Computed values

* cesium aluminum telluride CsAlTe2 [I4/mcm], (1 0 0) surface plane, film thickness 13.5 Å: r2SCAN calculated band gap 2.56 eV
* 3R-tungsten disulfide, 2D slab, thickness of 2 layers: evGW0@r2SCAN calculated band gap 2.29 eV; vs experiment: WS2 (R3m): optical gap = 2.02 eV (film, 1 layer, photoluminescence band centre)
* intermetallic WPtAu [P4/nmm], (1 0 1) surface plane, film thickness 8.1 Å: r2SCAN calculated band gap 0.00 eV
* Ra2SrPtO6 [Fm-3m]: HSE03 calculated band gap 0.00 eV
* bismuth gallium oxide BiGaO3 [R-3], (11-20) surface plane, film thickness 10.3 Å: HSE06 calculated band gap 4.22 eV
* intermetallic CaPtAl [Pbcm], (0 1 0) surface plane, film thickness 3.8 Å: r2SCAN calculated band gap 0.00 eV
* alpha-NiS [P63/mmc], (10-10) surface, 8.8 Å film: PBEsol calculated band gap 0.00 eV; vs experiment: bulk NiS (hexagonal NiAs-type, low-temperature phase, P63/mmc): band gap = 0.15 eV (single crystal, optical reflectivity)
* scandium indium nitride Sc2InN [Cmcm], (0 0 1) surface plane, film thickness 6.7 Å: HSE12 calculated band gap 0.00 eV